DFT-PBE run on La₂NiS₆Zn (R-3, no. 148) finished: formation enthalpy = -1.2 eV/atom
DFT-PBE run on La₄MgOS₆ (P6₃mc, no. 186), keeping the La₄MnOS₆ lattice finished: frequency of the lowest Γ-point optical mode (negative values denote imaginary frequencies) = 27.16 cm⁻¹
rSCAN run on N₈NbZr₇ (C2/m, no. 12) finished: N(E) within ~0.4 eV of E_F = 0.345 states/eV per atom
rev-vdW-DF2 run on GaBNAs (P3m1), on the lattice of GaBNP finished: N(E) within ~0.2 eV of E_F = 0.251 states/eV per atom, Fermi-surface average of v_F = 9.650 10⁵ m/s
PET-OMat-S (machine-learned potential) run on ordered CdGe₀.₅Si₀.₅O₃ (R3, no. 146), uniaxial strain ∥ [0001]: +2.4% finished: average volume per atom = 11 Å3/atom
Stillinger-Weber (force field) run on GaN, uniaxial strain ∥ [0001]: +2% finished: strain energy = 4.397 meV atom⁻¹, uniaxial normal stress (compression negative) = 6.185 GPa
MACE-MPA-0 (machine-learned potential) run on N₆Sc₅Y (P-3m1, no. 164) finished: average volume per atom = 12 Å3/atom
DFT (LDA) run on CoNa₂NiO₄ (P-3m1, no. 164) finished: N(E) within ~0.2 eV of E_F = 0.384 states/eV per atom, spin polarisation near the Fermi level = 81.48 %, maximum site-projected spin moment = 0.716 Bohr magnetons
DFT-PBEsol run on Mg₃Sb₂ (P-3m1, no. 164) finished: average volume per atom = 26 Å3/atom; vs measured: volume = 26.18 Å³/atom (diffraction)
optB88-vdW run on 1T-Se₂Ti finished: average volume per atom = 23 Å3/atom; vs measured: volume = 21.60 Å³/atom (diffraction)
DFT-r2SCAN run on ordered Cd₀.₅Zn₀.₅O (P3m1, no. 156) finished: formation enthalpy = -1.4 eV/atom
DFT-PBEsol run on Na₂O₅Si₂ (P4/mmm, no. 123), (100) plane strained biaxially by +0.5% finished: average volume per atom = 10 Å3/atom; vs measured: unstrained Na2O5Si2 (P21/c): volume = 13.64 Å³/atom (diffraction)
PBE0 run on rocksalt SeSr (Fm-3m, no. 225), +2.4% axial strain along [001] at fixed cross-section finished: calculated E_g = 4.2 eV; vs measured: unstrained SeSr (NaCl type, Fm-3m): optical gap = 3.73 eV (300 K, absorption edge)
GW (G0W0@PBEsol) run on orthorhombic FeS₂ (remark: doubtful: the step to a band edge, which was taken from another method's bands, may not hold here) finished: calculated direct band gap = 1.154 eV
PBE+D3(BJ) run on SeTeW (P6₃mc, no. 186), (0001) plane strained biaxially by -1.5% finished: average volume per atom = 21 Å3/atom
DFT-PBEsol run on Zn2VAsO7 (Cm) finished: calculated E_g = 2.6 eV